DFT results

| compound | space group | case | experiment | theory | remark | result |
|---|---|---|---|---|---|---|
| orthorhombic germanium diselenide | Fdd2 | ε_biax = +1.5% in the (001) plane | unstrained GeSe2 (amorphous): optical gap = 2.25 eV | DFT-LDA | - | calculated band gap 1.24 eV |
| trigonal Nb4BPS2 | P-3m1 | - | - | SevenNet-l3i5 (machine-learned potential) | - | bulk modulus B0 145 GPa |
| hexagonal Rb2ThF6 | P-62m | with the lattice vectors of K2ThF6 | - | GGA-PBEsol | - | bulk modulus B0 71 GPa |
| trigonal MgAg | P3m1 | - | - | EAM (force field) | - | lowest optical phonon frequency at Γ (imaginary shown as negative) 15.99 cm-1 |
| trigonal Fe3Co2Mn | P-3m1 | ε_biax = +0.5% in the (0001) plane | - | GGA-PBEsol | - | relative change in the (0001) interplanar spacing -0.316 % |
| trigonal Cs3BiSbBr9 | P3m1 | -2.4% uniaxial deformation along [1-100] | - | PET-OMAD-S (machine-learned potential) | - | energy difference ΔE with respect to the unstrained lattice 0.955 meV/atom; applied uniaxial stress (σ > 0 for tension) -0.358 GPa |
| tetragonal SrCaTi2O6 | P4/mmm | - | - | GGA-PBE | - | calculated band gap 1.86 eV |
| hexagonal lanthanum disilicide | P6/mmm | - | - | GGA-PBEsol | - | mean atomic volume 20.9 Å³ per atom |
| monoclinic In4Ga4P5As3 | Cm | ordered Cm structure with 50% unlike-atom pairs | - | GGA-PBE | - | cell parameter a 14.30 angstrom; lattice constant b 8.213 angstrom; c 7.145 angstrom; density 4.709 g/cm^3; average nearest-neighbour interatomic distance 2.469 angstrom; cell angle beta (conventional cell) 110.0 deg |
| rhombohedral Ba2SrWO6 | R-3 | - | - | HSE06@PBE | - | calculated band gap 4.80 eV |
| cubic gallium(III) nitride | Fm-3m | with the lattice vectors of ScN | unstrained GaN (2H, P63mc): band gap = 3.39 eV (direct) | PW91 | - | calculated band gap 0.00 eV |
| cubic GeTe | Fm-3m | - | volume = 27.16 Å³/atom (diffraction) | PET-MAD-S 1.6 (machine-learned potential) | - | mean atomic volume 26.6 Å³ per atom |
| rhombohedral Li8VO6 | R-3 | ε_biax = -1% in the (0001) plane | - | GGA-PBE | - | cell parameter a 5.314 angstrom; c 15.07 angstrom; density 2.737 g/cm^3; average nearest-neighbour interatomic distance 1.915 angstrom; smallest first-neighbour distance of lithium 1.875 angstrom; first-shell Li bond distance (max.) 2.487 angstrom |
| orthorhombic Sr2InVS6 | Pmm2 | P = 2 GPa | - | GGA-PBEsol | - | mean atomic volume 22.9 Å³ per atom |
| tetragonal HfZrNbN3 | I4mm | - | - | PW91 | - | average DOS within approximately ±0.2 eV of the Fermi level 0.383 states/eV per atom |
| MnGaGe | P4/nmm | +0.5% biaxial strain in the (100) plane | unstrained MnGaGe (P4/nmm): net moment = 0.553 μB/atom (at 4.2 K, from the saturation magnetisation) | GGA-PBE | - | total magnetic moment per atom 0.66 μB/atom |
| monoclinic HfSSe | C2/m | P = 1.5 GPa | - | PET-MAD-S 1.6+D3(BJ) (machine-learned potential) | - | mean atomic volume 22.9 Å³ per atom |
| ordered W0.5Mo0.5S2 | - | free-standing 2D crystal | - | RPBE | - | E_vac − E_VBM 5.74 eV |
| trigonal Zn3SeTe2 | P3m1 | ε_biax = +2% in the (0001) plane | - | r²SCAN | - | mean atomic volume 27.4 Å³ per atom |
| orthorhombic WMo2Si6 | C222 | ε_biax = +3% in the (010) plane | - | PET-OMat-S (machine-learned potential) | - | energy difference ΔE with respect to the unstrained lattice 31.83 meV/atom; average of the two in-plane principal stresses (tension taken as positive) 12.00 GPa |
| monoclinic Ti3SiO8 | P2/m | (001) biaxial strain, ε∥ = -3.6%, ε⊥ = 0 | - | PET-OMat-S (machine-learned potential) | - | energy difference ΔE with respect to the unstrained lattice 44.82 meV/atom; average of the two in-plane principal stresses (tension taken as positive) -20.85 GPa |
| monoclinic Cu3In2AlO6 | C2/m | -1% uniaxial deformation along [100] | - | optB88-vdW | doubtful | harmonic mean of the directional hole effective masses 4.259 m₀ |
| monoclinic Hg6S2SeTe3 | Cm | - | - | DFT-LDA | - | density 8.100 g/cm^3; average nearest-neighbour interatomic distance 2.616 angstrom; cell parameter a 16.17 angstrom; lattice constant b 4.375 angstrom; c 10.41 angstrom; cell angle beta (conventional cell) 105.7 deg |
| monoclinic PbCd6HgSe8 | Pm | (001) biaxial strain, ε∥ = +1.5%, ε⊥ = 0 | - | GGA-PBEsol | - | calculated band gap 0.17 eV |